Calculated properties

crystal	space group	measured	method	atomic volume [Å^3/atom]
lithium silver oxide Li₅AgO₃	No. 11	-	DFT (r2SCAN)	9.7
magnesium hafnium niobium oxide Mg₂HfNb₆O₁₁	No. 164	-	DFT (r2SCAN)	12.1
Br1 La1 Se1	No. 166	-	r2SCAN+rVV10	30.9
potassium promethium fluoride KPmF₄	No. 123	-	DFT (r2SCAN)	16.1
O5 Pr2 S2 Ti2	No. 139	-	hybrid DFT (HSE06)	15.7
B2 UBi	-	UBi (Fm-3m): volume = 32.22 Å³/atom (diffraction)	r2SCAN+rVV10	28.0
Ge1 Pd2 Si1 Th1	No. 107	-	r2SCAN+rVV10	18.2
Cu1 Sb2 Se4 Tl1	No. 160	-	DFT (r2SCAN)	26.4
sodium lithium titanium fluoride NaLiTiF₆	No. 149	-	r2SCAN+rVV10	11.9
thorium tin sulfide ThSnS₃	No. 62	-	r2SCAN+rVV10	25.1
NaAu2	Fd-3m	volume = 20.16 Å³/atom (diffraction)	DFT (r2SCAN)	20.1
post-aragonite BaCO₃	-	BaCO3 (Pnma): volume = 15.23 Å³/atom (298 K, diffraction)	DFT (r2SCAN)	13.3
MnP-type WP	No. 62	volume = 14.39 Å³/atom (diffraction)	DFT (r2SCAN)	14.5
NiPdBi₂ intermetallic	No. 51	-	DFT (r2SCAN)	21.0
vanadium molybdenum oxide V₂Mo₂O₁₁	No. 44	-	r2SCAN+rVV10	12.2
Al1 B1 C34 N2 Si34	No. 156	-	DFT (r2SCAN)	10.2
Ac2 S2 Te1	No. 164	-	r2SCAN+rVV10	33.2
Y2CuO2I3	P4/nmm	-	r2SCAN+rVV10	24.2
EuPdCd	Pnma	volume = 23.61 Å³/atom (diffraction)	DFT (r2SCAN)	23.3
Tl2Cu2GeS4	Ccce	-	HSE06+D3	20.8
cesium yttrium mercury selenide CsYHgSe₃	No. 63	volume = 30.65 Å³/atom (153 K, diffraction)	r2SCAN+rVV10	30.9
palladium selenide Pd₄Se	No. 114	-	DFT (r2SCAN)	15.8
lutetium osmium beryllium carbide LuOs₂BeC	No. 63	-	DFT (r2SCAN)	13.8
BaCdI4	C2/c	-	HSE06+D3	39.5
copper selenide CuSe	No. 164	CuSe (P63/mmc): volume = 19.31 Å³/atom (diffraction)	DFT (r2SCAN)	20.5
As1 Be1 Eu1 F1	No. 166	-	DFT (r2SCAN)	17.7
samarium protactinium oxide SmPaO₄	No. 141	-	DFT (r2SCAN)	13.3
BaLaY₂In₄ intermetallic	No. 123	-	DFT-PBE	30.5
lead cadmium fluoride Pb₂CdF₆	No. 15	-	DFT (r2SCAN)	16.4
AuAl5S8	F-43m	-	r2SCAN+rVV10	18.2
lanthanum scandium ruthenium hydride La₂Sc₂Ru₃H₂	No. 139	-	DFT (r2SCAN)	17.7
Na₂MgSn intermetallic	No. 194	volume = 27.85 Å³/atom (293 K, diffraction)	r2SCAN+rVV10	27.2